compound	space group	case	functional	remark	result	lab value
BeHg6Te7	R3, No. 146	Zn_{Hg} (site 1 of 2), sublattice concentration 1/12	HSE	-	calculated largest gap near EF 0.552 eV; calculated energy separation between the highest filled and lowest empty states 0.552 eV	-
WMoAl2	P4mm, No. 99	(110) surface plane, t_film = 6.8 Å	GGA-PBEsol	-	average DOS within approximately ±0.2 eV of the Fermi level 0.727 states/eV per atom	-
Ba6IrO2	C2/m	(010) surface, 6.5 Å film	r²SCAN	-	average nearest-neighbor distance 2.562 Å; slab thickness d between the centres of the outermost atoms 5.899 Å; minimum nearest-neighbour distance 2.338 Å	-
Nb4V2C3	P31m, No. 157	(10-10) surface plane, t_film = 9.1 Å	r²SCAN	-	average nearest-neighbor distance 2.055 Å; slab thickness d between the centres of the outermost atoms 7.630 Å; minimum nearest-neighbour distance 1.950 Å	-
Ni9GeSb2	P4/mmm, No. 123	-	r²SCAN	-	lattice parameter along the a axis 3.648 Å; unit-cell edge length c 10.87 Å	-
La4CoBi2	I4/mmm, No. 139	(100) surface plane, t_film = 9.9 Å	HSE	doubtful: it includes the strain energy of another functional's geometry	surface formation energy 0.71 J/m²	-
In3Ga5TeSe7	P3m1, No. 156	Hg_{Ga} (site 3 of 5), sublattice concentration 1/15	r2SCAN+D3(BJ)	doubtful	total spin magnetic moment of the cell 0.102 Bohr magnetons; maximum site-projected spin moment 0.025 Bohr magnetons	-
Pt3Cu2	P-3m1	(10-10) surface, 7.0 Å film	r2SCAN+SOC	-	average DOS within approximately ±0.2 eV of the Fermi level 0.896 states/eV per atom	-
Ag2GeTe3	Cc, No. 9	(010) surface plane, t_film = 20.0 Å	mBEEF	-	calculated Eg 0.27 eV	bulk Ag2GeTe3 (phase not stated): band gap = 0.25 eV (existence of the compound disputed)
CdSnZn2O4	Pm, No. 6	Zn_{Sn}^{0}, 32-atom supercell, elemental reference states	r2SCAN+D3(BJ)	doubtful: a label or description may not fit the structure that was computed	formation energy 0.65 eV	-
La6AgAu3	Amm2	-	GGA-PBEsol	-	formation energy -0.49 eV per atom	-
tetragonal WO3	P4/nmm, No. 129	-	r²SCAN	-	formation energy -2.30 eV per atom	WO3 (P21/c): formation enthalpy = -842.9 kJ/mol
Ba2HfSe4	P2_1/m, No. 11	Zr_{Hf}, sublattice concentration 1/4	r²SCAN	-	substitutional energy -0.03 eV	-
Sr2Pd2SiGe5	Amm2, No. 38	-	PET-MAD-S 1.6 (machine-learned potential)	-	formation energy -0.56 eV per atom	-
HfCoNi4	F-43m	Au substituting for Ni, 1 in 16	LDA	-	average DOS within approximately ±0.4 eV of the Fermi level 1.354 states/eV per atom; degree of spin polarisation around EF -50.57 %; total spin magnetic moment of the cell 8.333 Bohr magnetons; maximum site-projected spin moment 1.440 Bohr magnetons	-
MgLaCuZn	F-43m, No. 216	-	HSE	-	average DOS within approximately ±0.2 eV of the Fermi level 0.386 states/eV per atom; mean magnitude of the group velocity on the Fermi surface 5.002 10⁵ m/s	-
In7Te	Fm-3m, No. 225	In_{Te}^{0}, 32-atom host supercell	r²SCAN	-	average DOS within approximately ±0.4 eV of the Fermi level 0.421 states/eV per atom	-
RuRh2NiAl4	P4mm, No. 99	-	SevenNet-0 (machine-learned potential)	-	bulk elastic modulus 183 GPa	-
YLu2TaO7	Cmcm, No. 63	Cd_{Lu}, sublattice concentration 1/8	r²SCAN	-	total spin magnetic moment of the cell 1 Bohr magnetons; maximum site-projected spin moment 0.512 Bohr magnetons	-
PtNi6Ge	P-6m2, No. 187	Va_{Ni}^{0} (site 1 of 2), 24-atom host supercell	GGA-PBEsol	-	average DOS within approximately ±0.4 eV of the Fermi level 1.429 states/eV per atom; degree of spin polarisation around EF -20.88 %; total spin magnetic moment of the cell 4.826 Bohr magnetons; maximum site-projected spin moment 0.314 Bohr magnetons	-
AgGaSe2	P-4m2	neutral Ar interstitial, 32-atom cell, from the pure elements	HSE	doubtful: it includes the strain energy of another functional's geometry	formation energy 2.84 eV	-
La2Pt5Zn5	Pmmm, No. 47	Va_{Pt}^{0} (next to 4 Pt and 4 Zn), 24-atom host supercell	r²SCAN	-	avg. 1NN radial relaxation around the defect (+ outward, − inward) -0.033 Å; largest displacement of a host atom 0.065 Å	-
rock-salt InP	Fm-3m, No. 225	Ca_{In}, sublattice concentration 1/16	PET-OMAD-S (machine-learned potential)	-	substitutional energy -1.67 eV	-
SiBiTe3	-	Si_{Bi}^{0} in a sheet, 30-atom supercell, elemental reference states	MACE-MPA-0+D3(BJ) (machine-learned potential)	-	formation energy 0.90 eV	-